First-principles data

When a MgZnTe2(11-20) slab in P3m1 (slab thickness = 8.8 Å) is calculated with PBE+D3(BJ), the VBM depth below vacuum is 5.59 eV.
We ran PBE+D3(BJ) on Sb4Se3Te3 in Pm and found that its calculated occupied-unoccupied gap is 0.103 eV.
We ran DFT (PBE) on Pb4SiGe in P4/mmm and found that its lattice parameter along the a axis is 5.071 Å, its lattice constant c is 7.154 Å, its density is 8.389 g/cm3, its mean nearest-neighbour distance is 3.085 Å and its smallest interatomic separation is 3.076 Å.
When LuSc2N3 in P-3m1 is calculated with DFT (PBEsol), the lattice parameter along the a axis is 3.219 Å, the lattice constant c is 7.878 Å, the density is 7.210 g/cm3, the mean nearest-neighbour distance is 2.267 Å and the smallest interatomic separation is 2.256 Å.
When a PtInAl(110) slab in F-43m (slab thickness = 8.8 Å) is calculated with DFT (PBE), the mean nearest-neighbour distance is 2.598 Å, the slab thickness between the outermost nuclei is 7.181 Å and the smallest interatomic separation is 2.506 Å.
We ran DFT (PBE) on P on the N site (PN) in a sheet of zirconium nitride bromide (site fraction 1/8) (remark: doubtful: it includes the strain energy of another functional's geometry) and found that its substitutional energy is 2.93 eV.
We ran DFT (PBEsol) on the (110) surface of AlN in F-43m (4.6 Å film) and found that its surface formation energy is 2.51 J m⁻².
As measured, SrHBr (P4/nmm) has a volume of 21.99 Å³/atom (diffraction). We ran PET-OMAD-S (machine-learned potential) on strontium hydride bromide in P4/nmm and found that its atomic volume is 20.8 Å^3/atom.